DFT results

Q: What does HSE give for sodium aluminum telluride (Na3AlTe3) in No. 64?
A: The calculated smallest direct gap is 3.21 eV and the calculated band gap in the presence of spin-orbit coupling is 3.00 eV.

Q: What does HSE give for Li2Si2O5 in No. 37?
A: The calculated smallest direct gap is 7.24 eV.

Task: estimate the HSE result for Cs3Ir2H9 in R-3c.
Answer: calculated smallest direct gap 3.66 eV and calculated band gap in the presence of spin-orbit coupling 3.58 eV

As measured, BaHgSe2 (Pmc21) has a band gap of 1.56 eV (optical diffuse reflectance spectroscopy).
Task: estimate the HSE result for barium mercury selenide (BaHgSe2) in No. 36.
Answer: calculated smallest direct gap 2.70 eV and calculated band gap in the presence of spin-orbit coupling 2.59 eV

Q: What does HSE give for CuNa2SbSe4 in No. 82?
A: The calculated smallest direct gap is 1.53 eV, the calculated band gap in the presence of spin-orbit coupling is 1.50 eV, the crystal density is 4.00 g/cm³ and the energy above the lowest-energy combination of other phases is 18 meV per atom.

Q: What does HSE06+D3 give for NaLiCdSnS4 in Pc?
A: The calculated smallest direct gap is 3.05 eV, the calculated band gap in the presence of spin-orbit coupling is 3.04 eV, the crystal density is 3.43 g/cm³ and the energy above the lowest-energy combination of other phases is 46 meV per atom.

Q: What does HSE give for Fe2TeO6 in P42/mnm?
A: The calculated smallest direct gap is 3.37 eV.

Q: What does HSE give for silver gallium aluminum sulfide (AgGaAl2S5) in No. 4?
A: The calculated smallest direct gap is 3.08 eV, the crystal density is 3.32 g/cm³ and the energy above the lowest-energy combination of other phases is 47 meV per atom.